crystal & space group & system & theory & atomic volume [Å³ per atom] & measured \\
\hline
monoclinic Os3Pd4 & #12 & - & r2SCAN meta-GGA & 14.5 & - \\
MgSn2S2Se & I4mm & - & PET-OMAD-S (machine-learned potential) & 23.1 & - \\
RbMgBiCl6 & P312 & at 3 GPa & PBEsol+D3(BJ) & 26.5 & - \\
AgCd2AlSe4 & Cm & -3% uniaxial strain along [100] & DFT (PBEsol) & 25.8 & - \\
tetragonal LiCd2GaS4 & #82 & (001)-plane biaxial strain: +1.5% & HSE06 hybrid DFT & 22.8 & - \\
ilmenite-type ZnTiO3 & #148 & (0001)-plane biaxial strain: +3% & BLYP & 11.5 & - \\
Fe6Al5Ga3 & Pm & - & DFT (PBEsol) & 13.1 & - \\
trigonal CrV2MoN4 & #164 & P-3m1 site ordering, fraction of unlike pairs = 9% & SevenNet-l3i5 (machine-learned potential) & 9.1 & - \\
elpasolite Cs2KGaF6 & - & - & DFT (PBEsol) & 17.9 & - \\
tetragonal Rb2TeCl4Br2 & #139 & - & HSE06 hybrid DFT & 33.5 & - \\
rhombohedral NaBrF2 & #166 & - & rSCAN & 18.0 & - \\
HfCuSn & Pnma & - & DFT (PBEsol) & 17.8 & - \\
rhombohedral Hf2Zr2TiO10 & #160 & - & MACE-MPA-0 (machine-learned potential) & 10.8 & - \\
monoclinic C10H10At2N2Pd & #12 & - & rVV10 & 13.1 & - \\
TiNbPd8 & P4/m & at 6 GPa & r2SCAN meta-GGA & 14.7 & - \\
Rh7Ge & Pmm2 & - & MACE-MPA-0 (machine-learned potential) & 14.1 & - \\
InAlPSb & P21/m & +2% biaxial strain in the (001) plane & r2SCAN meta-GGA & 23.5 & - \\
Ti3Ni & Pm-3n & - & EAM (force field) & 16.2 & - \\
monoclinic Sn5Se5S & #8 & - & PET-OMAD-S (machine-learned potential) & 26.2 & - \\
monoclinic LiScTaCoCu2Al3 & #6 & - & r2SCAN meta-GGA & 15.0 & - \\
ZnSe & P63mc & -0.8% uniaxial strain along [11-20] & Stillinger-Weber (force field) & 22.7 & unstrained ZnSe (F-43m): volume 22.55 Å³/atom (diffraction) \\
NdOI & P4/nmm & - & r²SCAN+D3(BJ) & 25.1 & - \\
orthorhombic Mn6B2Si & #71 & - & MACE-MPA-0 (machine-learned potential) & 9.8 & - \\
MgCuAgZn6 & Cm & -0.75% biaxial strain in the (010) plane & DFT (PBEsol) & 14.3 & - \\